{"compound": "GeBi2Te4", "space_group": "I-4m2", "experimental value": "GeBi2Te4 (R-3m): highest zone-centre phonon = 159.8 cm⁻¹ (single crystal, 4 K, Raman scattering)", "method": "PET-OMat-S (machine-learned potential)", "remark": "without LO-TO splitting", "ω_max(Γ) [cm-1]": 105}
{"compound": "ScBN2", "space_group": "Pmm2", "method": "rev-vdW-DF2", "me* [m0]": 0.53}
{"compound": "In7P5As2", "space_group": "R3m, rhombohedral", "system": "(0001) in-plane biaxial strain of +0.5%", "method": "GGA-PBE", "atomic volume [Å3/atom]": 27.5}
{"compound": "rhombohedral BaTiO3", "space_group": "R3m", "system": "-1.2% biaxial strain in the (0001) plane", "experimental value": "unstrained BaTiO3 (tetragonal, P4mm): band gap = 3.2 eV", "method": "GW (G0W0@LDA)", "calculated VBM–CBM gap [eV]": 4.13}
{"compound": "SnGeSe2", "system": "ultrathin sheet, ΔL/L0 = +3.2% along the in-plane direction orthogonal to a shortest lattice vector, other dimensions clamped", "method": "GGA-PBEsol", "remark": "doubtful", "ionization energy [eV]": 4.33}
{"compound": "MnBi2S4", "space_group": "R-3m, rhombohedral", "method": "LAK", "magnetic moment per atom [μB/atom]": 0.71}
{"compound": "MgZn3O4", "space_group": "Pmm2, orthorhombic", "system": "-0.8% [100] uniaxial strain", "experimental value": "Mg0.25Zn0.75O (alloy, wurtzite, P63mc): band gap = 3.8 eV (film, 300 K, optical absorption)", "method": "HSE", "calculated Eg (direct) [eV]": 2.821}
{"compound": "SrSnSe3", "space_group": "P6_3mc, hexagonal", "method": "HSE", "remark": "doubtful: the step to a band edge, which was taken from another method's bands, may not hold here", "calculated VBM–CBM gap [eV]": 0.00}
{"compound": "Sr2BiTaO6", "space_group": "Pmm2, orthorhombic", "system": "keeping the Ba2BiTaO6 lattice", "method": "HSE", "calculated VBM–CBM gap [eV]": 2.78}
{"compound": "W2MoS6", "space_group": "Cm", "system": "+2.4% biaxial strain in the (001) plane", "method": "CHGNet 0.3.0+D3(BJ) (machine-learned potential)", "atomic volume [Å3/atom]": 18.2}
{"compound": "Ti2Ta3Nb3C4", "space_group": "P3m1", "system": "-1% uniaxial strain along [0001]", "method": "SCAN", "near-Fermi-level density of states (DOS, window half-width ≈ 0.4 eV) [states/eV per atom]": 0.515}
{"compound": "ScGaGe", "space_group": "P6_3/mmc, hexagonal", "method": "rSCAN", "near-Fermi-level density of states (DOS, window half-width ≈ 0.2 eV) [states/eV per atom]": 0.494}
{"compound": "SbGaN2", "space_group": "P3m1, trigonal", "method": "PET-OMat-S (machine-learned potential)", "lowest zone-centre optic mode frequency (negative when imaginary) [cm-1]": 61.82}
{"compound": "ScAl2As3", "space_group": "P-6m2, hexagonal", "system": "keeping the ScAl2P3 lattice", "method": "GGA-PBEsol", "mean nearest-neighbour (NN) spacing [Å]": 2.529, "average of the 6 shortest interatomic distances from the As site [Å]": 2.558}
{"compound": "InGa2PSb2", "space_group": "I-4m2, tetragonal", "method": "PET-MAD-S 1.6 (machine-learned potential)", "atomic volume [Å3/atom]": 27.7}
{"compound": "GeS2", "system": "ultrathin sheet, uniaxial strain of +3% in the sheet plane, transverse to the shortest primitive vector", "method": "HSE06@PBE", "calculated Eg (direct) [eV]": 2.600}
{"compound": "Ga2S3", "space_group": "P-3m1, trigonal", "system": "keeping the In2S3 lattice", "method": "PBE+D3(BJ)", "mean nearest-neighbour (NN) spacing [Å]": 2.502, "average of the 6 shortest interatomic distances from the Ga site [Å]": 2.602}
{"compound": "MnFe2Pt4Ni5", "space_group": "Pmm2, orthorhombic", "system": "-1.5% [100] uniaxial strain", "method": "GGA-PBEsol", "atomic volume [Å3/atom]": 12.4}
{"compound": "CsSrF3", "space_group": "Pm-3m, cubic", "method": "GGA-PBE", "remark": "without LO-TO splitting", "ω_max(Γ) [cm-1]": 323}
{"compound": "BaCaTi2O6", "space_group": "P4/mmm, tetragonal", "system": "at a pressure of 12 GPa", "method": "r²SCAN", "a [Å]": 3.857, "c [Å]": 7.696, "density [g/cm³]": 5.353, "mean nearest-neighbour (NN) spacing [Å]": 2.068, "shortest Ca–neighbor distance in the first coordination shell [Å]": 2.649, "d_max from Ca to its first coordination shell [Å]": 2.728}
{"compound": "BAl3N4", "space_group": "Cm, monoclinic", "method": "GGA-PBEsol", "me* [m0]": 0.46}
{"compound": "ZrSSe", "system": "ultrathin sheet", "method": "r²SCAN", "remark": "doubtful", "EA [eV]": 5.08}
{"compound": "PbGe2SnTe5", "space_group": "P3m1, trigonal", "system": "(0001) in-plane biaxial strain of +1%", "method": "rev-vdW-DF2", "perpendicular strain ε⊥ along the (0001) normal [%]": -1.236}
{"compound": "Mg4ZnO5", "space_group": "I4/m, tetragonal", "method": "optB88-vdW", "calculated VBM–CBM gap [eV]": 3.46}